Simulation summary

Q: What does r²SCAN give for orthorhombic O13 Pb4 Sb2 Zr2 (Imm2, No. 44) (-1.2% uniaxial strain parallel to [100])?
A: The calculated VBM–CBM gap is 1.91 eV.

Task: estimate the PBE+D3(BJ) result for tetragonal F4 I1 Sb1 (P4/nmm, No. 129).
Answer: calculated VBM–CBM gap 0.00 eV

Task: estimate the r²SCAN result for tetragonal Co2 Fe5 Ni3 (P4/mmm, No. 123) (remark: doubtful: it includes the strain energy of another functional's geometry).
Answer: ΔHf -0.05 eV per atom

Q: What does GGA-PBE give for orthorhombic Nb1 O8 Ti1 W2 (Pmmm, No. 47)?
A: The volume per atom is 11.4 Å³/atom.

Q: What does MS2 give for orthorhombic C1 Mo1 Si1 W1 (Pmm2, No. 25)?
A: The density of states within about 0.2 eV of the Fermi energy is 0.462 states/eV per atom and the average Fermi velocity is 3.832 10⁵ m/s.

Q: What does r²SCAN give for rhombohedral In2 P1 Te1 (R3̄m, No. 166)?
A: The ΔHf is -0.27 eV per atom.

Q: What does PET-MAD-S 1.6 (machine-learned potential) give for trigonal Al3 N1 P2 (P3m1, No. 156) (with the lattice vectors of Ga₃NP₂)?
A: The elastic modulus C44 is 52.45 GPa, the Poisson's ratio (Voigt–Reuss–Hill average) is 0.262, the aggregate compressional wave velocity VP is 8.027 km s⁻¹, the polycrystalline transverse sound velocity is 4.556 km s⁻¹ and the Debye characteristic temperature from elastic data is 584.8 K.

Task: estimate the MACE-MPA-0 (machine-learned potential) result for hexagonal Al1 Ca1 Cd1 (P6̄2m, No. 189).
Answer: volume per atom 24.2 Å³/atom

Q: What does LDA give for hexagonal molybdenum ditelluride?
A: The volume per atom is 24.4 Å³/atom.
In the lab, MoTe2 (P63/mmc) shows a volume of 24.96 Å³/atom (diffraction).

Q: What does MACE-MPA-0 (machine-learned potential) give for cubic Ba4 Bi3 (I4̄3d, No. 220)?
A: The ΔHf is -0.93 eV per atom.

Q: What does GGA-PBE give for monoclinic As3 W2 (C2/m, No. 12) (-0.8% uniaxial strain parallel to [100])?
A: The cell length a is 13.38 Å, the b lattice parameter is 3.323 Å, the unit-cell parameter c is 9.648 Å, the mass per unit volume is 11.12 g cm⁻³, the average nearest-neighbour interatomic distance is 2.540 Å and the minimum distance from W to its nearest neighbors is 2.541 Å.
In experiments on As3 W2 (C2/m), a = 13.322, b = 3.277, c = 9.593 Å (295 K, powder XRD, on the paper's own axes).

Task: estimate the r2SCAN+rVV10 result for ScBN2 (P-6m2) (on the lattice of AlBN2).
Answer: density of states within about 0.2 eV of the Fermi energy 0.415 states/eV per atom and average Fermi velocity 2.492 10⁵ m/s

Q: What does GGA-PBEsol give for a two-dimensional crystal of Bi1 S3 Sb1?
A: The conduction-band effective mass is 0.20 m0.

Task: estimate the SevenNet-l3i5 (machine-learned potential) result for monoclinic ordered In₀.₅Al₁.₅O₃ (Cm, No. 8).
Answer: Voigt–Reuss–Hill shear modulus 54.38 GPa, Hill Young's modulus EH 145.8 GPa, Poisson's ratio (Voigt–Reuss–Hill average) 0.341, aggregate compressional wave velocity VP 7.073 km s⁻¹, polycrystalline transverse sound velocity 3.477 km s⁻¹ and Debye characteristic temperature from elastic data 526.4 K

Q: What does LDA give for cubic Hg1 Sb3 (Pm3̄m, No. 221)?
A: The mass per unit volume is 9.264 g cm⁻³, the average nearest-neighbour interatomic distance is 3.298 Å, the cell length a is 4.664 Å and the mean Sb-site bond distance (CN = 12) is 3.298 Å.

Task: estimate the r²SCAN result for a two-dimensional crystal of indium monosulfide (ε = +2.4% along the shortest lattice translation, zero transverse strain).
Answer: conduction-band effective mass 0.25 m0

Task: estimate the LDA result for monoclinic As3 Cl3 Cs4 (Cm, No. 8).
Answer: volume per atom 35.8 Å³/atom

Q: What does PET-OMat-S (machine-learned potential) give for trigonal ordered CoPdSi₀.₅Ge₀.₅ (P3m1, No. 156) (remark: doubtful: it relaxed to a cell whose proportions differ from the given one's by over 8%)?
A: The bulk elastic modulus is 127 GPa.

Task: estimate the PBE+D3(BJ) result for monoclinic Al1 B3 N3 P1 (Cm, No. 8) (remark: doubtful).
Answer: hole conductivity effective mass (directional harmonic mean) 0.453 m0

Q: What does MACE-MPA-0 (machine-learned potential) give for tetragonal Lu1 O8 Si2 Ta1 (I4̄m2, No. 119) (remark: without LO-TO splitting)?
A: The highest-frequency Γ mode without LO–TO splitting is 1018 cm-1.

Task: estimate the rev-vdW-DF2 result for Sc2Ge2Te5 (P-3m1) (+1% biaxial strain in the (0001) plane).
Answer: cell length a 4.211 Å, unit-cell parameter c 16.94 Å, mass per unit volume 5.574 g cm⁻³, average nearest-neighbour interatomic distance 2.926 Å, minimum distance from Te to its nearest neighbors 2.851 Å and maximum first-shell Te–neighbour separation r_max 3.076 Å

Task: estimate the GGA-PBEsol result for monoclinic Ir1 O4 Ta1 (P2₁/c, No. 14) (under 5 GPa) (remark: doubtful: the gap is so narrow that the bands may be inverted).
Answer: conduction-band effective mass 0.99 m0

Task: estimate the GGA-PBE result for tetragonal Co2 Ge4 Ho2 Zr7 (P4/mbm, No. 127).
Answer: cell length a 12.63 Å and unit-cell parameter c 3.788 Å

Q: What does GGA-PBE give for orthorhombic Mg1 Pb1 (Pmma, No. 51) (+1% uniaxial strain parallel to [010])?
A: The volume per atom is 26.9 Å³/atom.